* V2Ru3 (space group I4/mmm): PBEsol+DMFT calculated band gap 0.00 eV
* orthorhombic cesium lead tribromide, +1.6% uniaxial strain along [001]: PBEsol calculated band gap 2.78 eV
* ZrAuAl (space group F-43m, #216), +1% biaxial strain in the (001) plane: HSE06 calculated band gap 0.79 eV
* Dy4Pt4BiSb3 (space group P-43m): HSE06 calculated band gap 0.00 eV
* TiPdPtIn (space group F-43m, #216): HSE06 calculated band gap 0.00 eV
* SrLaZn2Si2 (space group P-3m1, #164): PBEsol+SOC calculated band gap 0.00 eV
* MgLaCuP2 (space group Cm, #8): HSE06 calculated band gap 1.10 eV
* Ba2CuAgCd2S5 (space group Cm), +0.75% biaxial strain in the (001) plane: r2SCANh+SOC calculated band gap 1.97 eV
* BaPb3O4 (space group I4mm, #107), on the lattice of SrPb3O4: DD-RSH-CAM calculated band gap 3.25 eV
* Bi3S3O2 (space group I4/mmm, #139): HSE06+D3(BJ) calculated band gap 0.75 eV
* hexagonal diamond Si (space group P63/mmc), -1.5% biaxial strain in the (0001) plane: LDA calculated band gap 0.28 eV [measured: unstrained Si (4-layer polytype, P63/mmc): band gap 1.2 eV (optical transmission)]
* WVS3Te (space group P3m1, #156): HSE06+D3(BJ) calculated band gap 0.00 eV